Calculated properties

* ordered W0.5Mo0.5S2 (space group R3m, no. 160): r2SCAN+rVV10 computed band gap 0.95 eV [measured: W0.5Mo0.5S2 (R3m): band gap = 2.2 eV (nanostructure, 1 layer, 295 K, scanning tunnelling spectroscopy)]
* Na6MgAl4CrO12 (space group Pc): r2SCAN+U computed band gap 2.40 eV
* TmMgAgSb2 (space group P3m1): HSE06 (remark: 4f levels left out) computed band gap 0.55 eV
* PON (space group I-43m, no. 217): r2SCAN computed band gap 6.36 eV